First-principles data

Q: What does PBE+SOC give for K2BiAsSnS6 (P3)?
A: The theoretical minimum direct band gap is 1.437 eV.

Task: estimate the HSEsol result for KNiPS4 (P42/mnm).
Answer: theoretical minimum direct band gap 2.924 eV

Task: estimate the GW (G0W0@PBE) result for cubic BaTiO3 (uniaxial strain ε = -1% along [001]).
Answer: theoretical minimum direct band gap 3.155 eV
In experiments on unstrained BaTiO3 (Pm-3m), the band gap is 3.41 eV (thermal gap from high-temperature equilibrium conductivity (above 600 C), conductivity minimum vs PO2).

Task: estimate the DFT-HSE06 result for cubic perovskite PbHfO3.
Answer: theoretical minimum direct band gap 3.550 eV
Measurements on PbHfO3 (perovskite, Pbam) find a band gap of 3.4 eV (optical measurement).

Q: What does PBE+D3(BJ) give for cubic CsKO (F-43m, no. 216) (under biaxial strain of +1.6% in the (111) plane)?
A: The theoretical minimum direct band gap is 2.648 eV.

Task: estimate the HSE06@PBE result for tetragonal HgInGaTe4 (I-4, no. 82) (under biaxial strain of +1.5% in the (001) plane).
Answer: theoretical minimum direct band gap 1.158 eV

Q: What does DFT (LDA) give for hexagonal ordered ScIn0.5Al0.5O3 (P-6m2, no. 187)?
A: The theoretical minimum direct band gap is 2.685 eV.

Task: estimate the DFT-r2SCAN result for monoclinic Ge2SiN4 (Cc, no. 9).
Answer: theoretical minimum direct band gap 3.280 eV

Q: What does DFT-PBEsol give for trigonal Zn3SSe2 (P3m1, no. 156)?
A: The theoretical minimum direct band gap is 1.324 eV.

Task: estimate the DFT-HSE06 result for Ba2YPaO6 (Fm-3m).
Answer: theoretical minimum direct band gap 5.673 eV

Task: estimate the DFT-HSE06 result for Mg2Cd4Se3Te3 (P3m1).
Answer: theoretical minimum direct band gap 1.453 eV

Q: What does DFT-HSE06 give for tetragonal Ga2AlAs2Sb (I-4m2, no. 119)?
A: The theoretical minimum direct band gap is 0.953 eV.